Formula	Space group	Case	Method	Remark	Result	observed
TaWCo₄	F4̄3m	-	DFT (PBE)	-	ΔHf -0.09 eV/atom	-
HfNbCN	P3m1	-	PET-OMat-S (machine-learned potential)	-	ΔHf -1.07 eV/atom	-
Cr₃MoAs₄	P2/m	-	MACE-MPA-0 (machine-learned potential)	doubtful: it relaxed to a cell whose proportions differ from the given one's by over 8%	volume 16.2 Å^3/atom	-
CdS	-	freestanding sheet	vdW-DF2	-	mean in-plane stiffness (2D Young's modulus) 55.35 N/m	-
LaMn4Sn2	I4/mcm	-	DFT (PBE)	-	largest single-site spin moment (m_max) 1.670 μ_B	-
TaNb3Co12	Pmm2	-3.6% uniaxial strain along [010]	DFT (PBEsol)	-	density of electronic states g(E) within roughly 0.4 eV on either side of the Fermi level 1.074 states/eV per atom; strain energy per atom 18.83 meV per atom; uniaxial stress (tension positive) -14.83 GPa	-
MoWS₄	P6̄m2	-	DFT-LDA	-	volume 17.1 Å^3/atom	-
Sn3N4	P31c	-	PW91	doubtful: it includes the strain energy of another functional's geometry	ΔHf 0.30 eV/atom	-
In₄Se₃S	-	freestanding sheet, under an in-plane biaxial strain of +0.8%	DFT (PBE)	-	computed Eg (direct) 1.401 eV	-
K₂NaAlF₆	Fm3̄m	biaxial ε∥ = +0.75%, (111) plane	DFT (PBE)	doubtful	orientationally averaged effective hole mass (harmonic average) 4.048 mₑ	-
wurtzite AlP	P63mc	+1.12% shear strain between [11-20] and [0001]	DFT (PBEsol)	without LO-TO splitting	top zone-centre optical mode 433 cm⁻¹	-
tetragonal BaO₂	I4/mmm	(100) in-plane biaxial strain of +1.6%, no out-of-plane cell relaxation	DFT (PBEsol)	-	minimum optical phonon frequency ω_min at the Γ point (imaginary modes negative) 135.4 cm⁻¹; average high-frequency dielectric constant 3.622; direction-averaged n(0) 1.903	unstrained BaO2 (I4/mmm): refractive index 1.85 (at 589 nm, greatest principal value)
MnRuCo₂Pt₂Ni₂	P4/mmm	-	DFT (PBEsol)	-	net magnetic moment μ 1.10 Bohr magnetons per atom	-
GaAlBAs3	C2221	-	MACE-MPA-0 (machine-learned potential)	without LO-TO splitting	top zone-centre optical mode 398 cm⁻¹	-
TiTaAl₆	Cmmm	biaxial ε∥ = -3%, (001) plane	PET-MAD-S 1.6 (machine-learned potential)	-	volume 14.8 Å^3/atom	-
InLiO	P4̄2m	-	SevenNet-l3i5 (machine-learned potential)	-	volume 17.5 Å^3/atom	-
In₄PAs₃	Amm2	-	DFT-LDA	-	ΔHf -0.22 eV/atom	-
HgGaSe2	I-42m	-	DFT (PBE)	doubtful: the gap is so narrow that the bands may be inverted	average electron effective mass 0.18 mₑ	-
Sr₂ScNbO₆	Amm2	-	MACE-MPA-0 (machine-learned potential)	-	bulk modulus 123 GPa	-
3R-CuAlO₂	-	(0001) in-plane biaxial strain of +1.6%, no out-of-plane cell relaxation	DFT (PBE)	-	computed band-gap energy 1.91 eV	-
LiOsSi2O6	Fm-3m	-	DFT (PBE)	without LO-TO splitting	top zone-centre optical mode 823 cm⁻¹	-
Sn₈C₇Ge	P3m1	-	SCAN	-	computed band-gap energy 0.00 eV	-
Dy₄Fe₃C₆	R3̄m	-	DFT (PBE)	-	volume 14.3 Å^3/atom	-
HfO₂	P4₂/nmc	+1.6% strain along [100], no Poisson relaxation	DFT (PBEsol)	-	computed band-gap energy 4.51 eV	unstrained HfO2 (P21/c): band gap 5.9 eV
W2TeO9	Cmmm	+4.5% shear strain between [100] and [001]	WC	-	orientationally averaged effective hole mass (harmonic average) 1.765 mₑ	-
PbBr₂	P6₃mc	-	rev-vdW-DF2	-	ρ 5.708 g/cc; avg. NN distance rNN 3.058 Å; cell parameter a 4.424 Å; c-axis length 12.60 Å; mean distance d_avg of the 3 nearest atoms from the Br site 3.058 Å	PbBr2 (lead chloride type, Pnma): density 6.6 g/cm³
VMoSe₂Te₂	P3m1	using the WMoSe₂Te₂ cell parameters	rev-vdW-DF2	-	density of electronic states g(E) within roughly 0.2 eV on either side of the Fermi level 0.291 states/eV per atom; spin polarization P close to the Fermi level -30.09 %; largest single-site spin moment (m_max) 0.784 μ_B	-
Pb₃MgSe₄	R3̄m	-	DFT (PBE)	without LO-TO splitting	top zone-centre optical mode 220 cm⁻¹	-
BiCl₃	P3̄1m	-	PBE+D3	-	orientationally averaged effective hole mass (harmonic average) 1.338 mₑ	-
ZnPbS₂	Pmmn	-	PET-MAD-S 1.6 (machine-learned potential)	without LO-TO splitting	top zone-centre optical mode 288 cm⁻¹	-
TlCuO	Cmcm	-	DFT (PBEsol)	without LO-TO splitting	top zone-centre optical mode 606 cm⁻¹	-
GeTe	P6₃mc	-	DFT-LDA	-	ΔHf 0.10 eV/atom	GeTe (R3m): formation enthalpy -7.8 kcal/mol (298 K)